At the SevenNet-0+D3(BJ) (machine-learned potential) level, Ba2AsTaO6 [Fm-3m] shows an incompressibility of 158 GPa.
At the HSE06 level, Ag2ZnI4 (silver tetraiodozincate) [I-4] shows an incompressibility of 13 GPa.
At the r2SCAN level, Ga3Co3Mn3NbTa2 [Imm2] shows an incompressibility of 230 GPa.
According to r2SCAN, CoNi3Nb2 [R-3m] has an incompressibility of 236 GPa.
At the PET-MAD-S 1.6+D3(BJ) (machine-learned potential) level, CsH2P [Cm] shows an incompressibility of 13 GPa.
At the MACE-MPA-0 (machine-learned potential) level, GaScCu2S4 [I-4] shows an incompressibility of 68 GPa.
According to HSE06, VMoSi2C4 [P3m1] has an incompressibility of 236 GPa.
At the PBEsol level, Pb6SSe3Te2 [C2/m] shows an incompressibility of 51 GPa.
According to PBEsol, Pd5Mn [P-62m] (remark: not the ground state) has an incompressibility of 184 GPa.
According to PET-MAD-S 1.6 (machine-learned potential), VAu3 [P4/mmm] (remark: not the ground state) has an incompressibility of 135 GPa.
At the HSE06 level, NbLi3Se2Te2 [Cmm2] shows an incompressibility of 9 GPa.
At the PET-OMat-S (machine-learned potential) level, K5PS [P4/mmm] shows an incompressibility of 16 GPa.
At the PET-OMat-S (machine-learned potential) level, Rh2MoTi3 [P4/mmm] shows an incompressibility of 178 GPa.
At the HSE06 level, TaNb2N [C2/m] shows an incompressibility of 245 GPa.
According to PET-OMAD-S (machine-learned potential), ordered Sc0.4In0.4Al0.2N [R-3m] has an incompressibility of 195 GPa.
At the PBEsol level, Pd2La2Si [Immm] shows an incompressibility of 99 GPa.
At the PBEsol level, Ag2ScLaF8 [I4/mmm] shows an incompressibility of 86 GPa.
At the PET-MAD-S 1.6 (machine-learned potential) level, BaSnF4 (barium tetrafluorostannate) [Amm2] shows an incompressibility of 44 GPa.
According to PBEsol, Pt3Zn2Sb [P-3m1] has an incompressibility of 145 GPa.
At the PBEsol level, Pt8TaHf3 [Immm] shows an incompressibility of 228 GPa.
According to rev-vdW-DF2, InSnAsSe [P3m1] has an incompressibility of 31 GPa.
According to r2SCAN, α-tin monosulfide (at 4.5 GPa) has an incompressibility of 55 GPa. In experiments on SnS (Pnma), the bulk modulus is 36.6 GPa (synchrotron powder XRD under pressure).
According to HSE06, Zn3Be2S4Se [I-4m2] has an incompressibility of 80 GPa.
At the Stillinger-Weber (force field) level, Zn4Cd2Se3Te3 [P3m1] shows an incompressibility of 59 GPa.